First-principles data

With DFT-LDA, we obtain for C2Ge3Si7 (Cm) a density of states N(E) averaged over approximately EF ± 0.4 eV of 0.136 states/eV per atom.

With PBE+D3(BJ), we obtain for AlB2As3 (P-6m2) (under an applied pressure of 2 GPa) a relative volume variation of -4.015 %.

Calculations on InGaP2 (P3m1) (under biaxial strain of -2.25% in the (10-10) plane) with GGA-PBEsol yield a hole eff. mass (directional harmonic avg.) of 0.191 m0, an energy relative to the unstrained structure of 11.36 meV atom⁻¹ and an average in-plane stress (tensile positive) of -3.474 GPa.

With PBE+D3(BJ), we obtain for Al4TeSe2S (P3m1) (-1.5% biaxial strain in the (0001) plane) a strain along the (0001) plane normal of 0.824 %.

With GGA-PBE, we obtain for Hf2GaAl (Cmmm) an incompressibility of 111 GPa.

With PET-MAD-S 1.6 (machine-learned potential), we obtain for AlB2-type yttrium diboride a lowest optical phonon frequency at Γ (imaginary shown as negative) of 323.0 cm^-1.

With GGA-PBEsol, we obtain for Mg2Zn2S3Se (P3m1) (under biaxial strain of +2.4% in the (10-10) plane) a volume of 22.1 Å³/atom.

With GGA-PBE, we obtain for an ultrathin sheet of MgZnAsCl (under an in-plane biaxial strain of -0.5%) an energy relative to the unstrained structure of 0.779 meV atom⁻¹ and an avg. in-plane σ2D (tension > 0) of -0.464 N/m.

Calculations on PtPdSn8 (C222) (uniaxial strain ∥ [100]: -1%) with GGA-PBEsol yield a density of states N(E) averaged over approximately EF ± 0.2 eV of 0.344 states/eV per atom, an energy relative to the unstrained structure of 0.825 meV atom⁻¹ and a uniaxial stress σ (positive in tension) of -1.031 GPa.

With GGA-PBEsol, we obtain for CdHg2Zn2Te5 (Imm2) an incompressibility of 45 GPa.

With PET-MAD-S 1.6 (machine-learned potential), we obtain for antifluorite potassium telluride a volume of 45.2 Å³/atom. In the lab, it shows a volume of 45.15 Å³/atom (diffraction).

With r2SCAN+rVV10, we obtain for rock-salt lead(II) selenide a Hill shear modulus of 31.23 GPa, a Hill-averaged Young's modulus of 79.06 GPa, a C11 of 142.9 GPa, a C12 of 12.85 GPa and a C44 of 18.19 GPa. Experimentally, it has a shear modulus of 26.2 GPa (isotropic average of measured elastic constants), a Young's modulus of 66.9 GPa (clausthalite), a C11 of 123.7 GPa (rock salt, 298 K), a C12 of 19.3 GPa (rock salt, 298 K) and a C44 of 16 GPa (cubic).

With GGA-PBE, we obtain for cubic Ba2BiTaO6 (Fm-3m) (under uniaxial strain of +2% in the [001] direction, other dimensions fixed) a ⟨dNN⟩ of 2.255 Å, a shortest bond length from O to its first coordination sphere of 2.003 Å and a longest O–X distance (X = first-shell neighbor) of 2.028 Å.

Calculations on InTaS2Se2 (Pm) (+1% (100) biaxial strain, out-of-plane dimension fixed) with PBE+D3(BJ) yield a lowest optical phonon frequency at Γ (imaginary shown as negative) of -83.00 cm^-1.

With GGA-PBE, we obtain for Ruddlesden-Popper Ba2ZrO4 (I4/mmm) a volume of 17.4 Å³/atom. As measured, it has a volume of 17.16 Å³/atom (diffraction).

Calculations on TiSnSe4 (P3m1) with r2SCAN+rVV10 yield a lowest optical phonon frequency at Γ (imaginary shown as negative) of 19.87 cm^-1.

With GGA-PBEsol, we obtain for Cu3Au-type ZrIr3 a density of states N(E) averaged over approximately EF ± 0.2 eV of 0.674 states/eV per atom and an average electron speed at the Fermi level of 5.221 10⁵ m/s.

With CHGNet 0.3.0 (machine-learned potential), we obtain for Pb4Se3S (Pm-3m) a volume of 29.3 Å³/atom.

With GGA-PBEsol, we obtain for CoTiAl2 (R3m) a crystallographic density Dx of 4.605 g/cm3, a ⟨dNN⟩ of 2.530 Å, a cell length a of 2.843 Å, a lattice parameter c of 24.85 Å and an average Ti-site bond length (12 nearest neighbors) of 2.729 Å.

With GGA-PBE, we obtain for InAl3N4 (Pm) (+4.5% biaxial strain in the (001) plane, other dimensions held) a ⟨dNN⟩ of 1.974 Å, a shortest bond length from Al to its first coordination sphere of 1.889 Å and a longest Al–X distance (X = first-shell neighbor) of 2.040 Å.

With GGA-PBE, we obtain for Pb3CdSn2Te6 (Amm2) (under biaxial strain of -3% in the (100) plane) a volume of 31.6 Å³/atom.

Calculations on vanadyl molybdate (P4/n) (under biaxial strain of -2.4% in the (001) plane) with rev-vdW-DF2 yield a net magnetic moment μ of 0.13 μB per atom.

With r²SCAN, we obtain for SnSi3Ge4 (P1) (Cm chemical order, 42% hetero-pairs) a volume of 23.0 Å³/atom.

With GGA-PBEsol, we obtain for Pb2TiZrO6 (P4/mmm) (remark: doubtful) an electron effective mass of 0.74 m0.

With GGA-PBEsol, we obtain for MgZnO2 (R-3m) (under biaxial strain of -4.5% in the (0001) plane) a strain along the (0001) plane normal of 2.859 %.

With GGA-PBE, we obtain for an ultrathin sheet of Sn2SiGeSe8 (under an in-plane biaxial strain of +2.4%) (remark: doubtful: the gap is so narrow that the bands may be inverted) a hole eff. mass (directional harmonic avg.) of 0.477 m0.

Calculations on AlCu2InO4 (P2/m) with MACE-MPA-0 (machine-learned potential) yield a formation enthalpy of -1.68 eV atom⁻¹.

Calculations on Sc3AlN4 (P-43m) (uniaxial strain ∥ [110]: +0.75%) with GLLB-SC yield a hole eff. mass (directional harmonic avg.) of 2.632 m0.

With DFT-LDA, we obtain for Ca2BiTaO6 (I4/m) an electron effective mass of 0.68 m0.

With HSE, we obtain for an ultrathin sheet of ScNbN2Br2 a computed Eg^dir of 1.644 eV.

With r²SCAN, we obtain for TaN (P63/mmc) (on the lattice of ZrN) (remark: doubtful) an average electron speed at the Fermi level of 4.888 10⁵ m/s.

Calculations on Sr2ZrSnO6 (I4/m) with GGA-PBEsol (remark: doubtful: it includes the strain energy of another functional's geometry) yield a structural energy difference relative to the Amm2 form of -46.17 meV atom⁻¹.